Computed values

| Formula | Symmetry | Case | lab value | Method | Remark | Result |
|---|---|---|---|---|---|---|
| Hg<sub>3</sub>SSe<sub>2</sub> | I-4m2 | - | - | Stillinger-Weber (force field) | - | bulk modulus 57 GPa |
| boron nitride (BN) | P-6m2 | +2% (0001) biaxial strain | unstrained BN (hexagonal, AA' stacking, P63/mmc): highest zone-centre phonon 1366 cm⁻¹ (Raman spectroscopy) | rev-vdW-DF2 | without LO-TO splitting | top optical phonon 1238 cm-1 |
| MgSnN2 | P3m1 | - | - | PBE+D3(BJ) | doubtful | shear modulus (Hill average) 51.87 GPa; Young's modulus (Hill average) 134.8 GPa; elastic constant C11 195.6 GPa; elastic constant C12 86.28 GPa; elastic constant C13 62.76 GPa; elastic constant C33 192.3 GPa |
| Zn<sub>5</sub>S<sub>3</sub>Te<sub>2</sub> | C2 | uniaxial strain ε = +3% along [010] | - | Stillinger-Weber (force field) | - | energy relative to the unstrained cell 4.691 meV/atom; uniaxial stress, positive in tension 2.162 GPa |
| Ag3Cu3Sn2 | Pmm2 | +2% biaxial strain in the (001) plane, other dimensions held | - | PBEsol | - | density of states within about 0.2 eV of the Fermi level 0.265 states/eV per atom; mean in-plane stress, positive in tension 4.234 GPa |
| Al<sub>5</sub>Ga<sub>2</sub>InN<sub>8</sub> | P-42m | -1% (001) biaxial strain | - | PBE | - | lattice constant a 4.475 Å; lattice constant c 9.110 Å; density 4.562 g/cm³; mean distance to the nearest neighbour 1.927 Å; shortest distance from Al to its first shell of neighbours 1.900 Å; longest distance from Al to its first shell of neighbours 1.912 Å |
| ZrTi2VC4 | Pmmm | -1.2% biaxial strain in the (001) plane | - | PBE+SOC | - | calculated band gap 0.0 eV |
| Mn<sub>2</sub>SeTe | P3m1 | - | - | PBE | not the ground state | lowest optical phonon at the zone centre (negative if imaginary) 44.40 cm⁻¹ |